HSE06@PBE gives tetragonal lithium orthoantimonate(100) surface (space group I4/mmm) (10.4 Å thick film) a calculated E<sub>g</sub> (direct) of 3.588 eV. DFT-LDA gives a sheet of Mg2ZnCl6 (space group C2/m) (1 layer) a calculated E<sub>g</sub> (direct) of 5.233 eV. HSE06@PBE predicts that polar orthorhombic hafnium dioxide (space group Pca2<sub>1</sub>) has a calculated E<sub>g</sub> (direct) of 6.521 eV. In the lab, HfO2 (phase not stated) shows a smallest direct gap of 5.9 eV. DFT-LDA predicts that orthorhombic barium carbonate (space group Pnma) has a calculated E<sub>g</sub> (direct) of 4.199 eV. HSE06@PBE predicts that rhombohedral NaNCO(11-20) surface (space group R3m) (5.2 Å thick film) has a calculated E<sub>g</sub> (direct) of 5.694 eV. PBE+D3(BJ) gives the (11-20) surface of CuPt-ordered GaAlAs2 (space group R3m) (14.0 Å film) a calculated E<sub>g</sub> (direct) of 1.151 eV. PBE0@PBE predicts that NaCl-type sodium hydride(110) surface (8.5 Å thick film) has a calculated E<sub>g</sub> (direct) of 5.162 eV. rSCAN gives an atomically thin sheet of monoclinic Hf<sub>3</sub>ZrS<sub>4</sub>Se<sub>4</sub> (space group Pm) (2-layer stack) a calculated E<sub>g</sub> (direct) of 0.914 eV. GGA-PBE predicts that the (11-20) surface of GeSi5 (space group P3m1) (7.8 Å film, hydrogen-capped) has a calculated E<sub>g</sub> (direct) of 1.233 eV. HSEsol predicts that Li4GeSiS6 (space group Cm) has a calculated E<sub>g</sub> (direct) of 3.530 eV. HSE gives LiAlO2 (space group P41212) a calculated E<sub>g</sub> (direct) of 6.526 eV. PBE0@PBE gives the (010) surface of Ge5SSeTe3 (space group Cm) (6.2 Å film) a calculated E<sub>g</sub> (direct) of 1.767 eV. LDA (VWN) predicts that an atomically thin sheet of rhombohedral In<sub>2</sub>TeSe (space group R3m) (1-layer slab) has a calculated E<sub>g</sub> (direct) of 1.010 eV. HSE06@PBE predicts that a (110)-oriented slab of sodium iodide (about 11 Å thick, with rubidium in place of the outermost sodium) has a calculated E<sub>g</sub> (direct) of 4.010 eV. RPBE+D3 predicts that trigonal CdSiCS (space group P3m1) has a calculated E<sub>g</sub> (direct) of 0.883 eV. r2SCAN+D3(BJ) gives an atomically thin sheet of rhombohedral bismuth triselenide (3-layer stack) a calculated E<sub>g</sub> (direct) of 0.734 eV. Experimentally, Bi2Se3 (tetradymite-type layered, R-3m) has an optical gap of 0.82 eV (few layers, film, 2 layers, optical absorption). HSE06@PBE gives the (010) surface of CaHgF4 (space group Cmmm) (11.1 Å film) a calculated E<sub>g</sub> (direct) of 3.824 eV. DFT-LDA predicts that orthorhombic hafnium germanate (space group Cmmm) has a calculated E<sub>g</sub> (direct) of 1.633 eV. DFT-LDA gives 1T-tin(IV) selenide a calculated E<sub>g</sub> (direct) of 0.616 eV. As measured, SnSe2 (P-3m1) has a smallest direct gap of 1.97 eV (CdI2 type, single crystal, 77 K, allowed direct transitions, optical absorption edge). HSE06@PBE predicts that the (111) surface of antifluorite Rb2Se (space group Fm-3m) (4.6 Å film) has a calculated E<sub>g</sub> (direct) of 2.686 eV. PBE+D3(BJ) predicts that a sheet of MoSTe (space group P-3m1) (2 layers) has a calculated E<sub>g</sub> (direct) of 1.403 eV. PBE+D3(BJ) gives monoclinic GaAl<sub>2</sub>N<sub>2</sub>As(100) surface (space group P2<sub>1</sub>) (5.2 Å thick film) a calculated E<sub>g</sub> (direct) of 1.841 eV. PBE+D3 gives hexagonal trisodium antimonide(0001) surface (space group P6<sub>3</sub>/mmc) (4.8 Å thick film) a calculated E<sub>g</sub> (direct) of 0.752 eV. Experiment gives bulk Na3Sb (α, P63/mmc) a band gap of 1.1 eV. r²SCAN predicts that trigonal GaAlN<sub>2</sub> (space group P3m1) has a calculated E<sub>g</sub> (direct) of 3.396 eV. optB88-vdW predicts that hexagonal Si<sub>2</sub>CGe(11-20) surface (space group P6<sub>3</sub>mc) (6.9 Å thick film) has a calculated E<sub>g</sub> (direct) of 0.498 eV. PBE+D3(BJ) predicts that the (0001) surface of α-quartz GeO2 (space group P3221) (7.6 Å film) has a calculated E<sub>g</sub> (direct) of 2.741 eV. In the lab, bulk GeO2 (hexagonal, quartz type, P3121) shows a band gap of 6.6 eV. HSE06@PBE predicts that the (10-11) surface of CaAl2Si2-type BaCd2As2 (space group P-3m1) (10.4 Å film) has a calculated E<sub>g</sub> (direct) of 0.888 eV. Experiment gives bulk BaCd2As2 (CaAl2Si2-type trigonal, P-3m1) a band gap of 0.4 eV (ceramic, four-probe electrical resistivity versus temperature). HSE predicts that the (010) surface of ZrSiN2O (space group Cc) (5.7 Å film) has a calculated E<sub>g</sub> (direct) of 3.708 eV. PBE0@PBE gives trigonal MgCdZnTe<sub>3</sub>(11-20) surface (space group P3m1) (9.1 Å thick film) a calculated E<sub>g</sub> (direct) of 3.203 eV. r2SCAN+D3(BJ) gives monoclinic W<sub>2</sub>SSe<sub>3</sub> (space group C2/m) a calculated E<sub>g</sub> (direct) of 1.534 eV. GGA-PBE gives rock-salt scandium mononitride(001) surface (4.5 Å thick film) a calculated E<sub>g</sub> (direct) of 0.516 eV. In experiments on bulk ScN (rock-salt, Fm-3m), the smallest direct gap is 2.1 eV. PBE0@PBE gives orthorhombic Zn<sub>3</sub>SO<sub>2</sub>(110) surface (space group Cmc2<sub>1</sub>) (15.5 Å thick film) a calculated E<sub>g</sub> (direct) of 3.672 eV.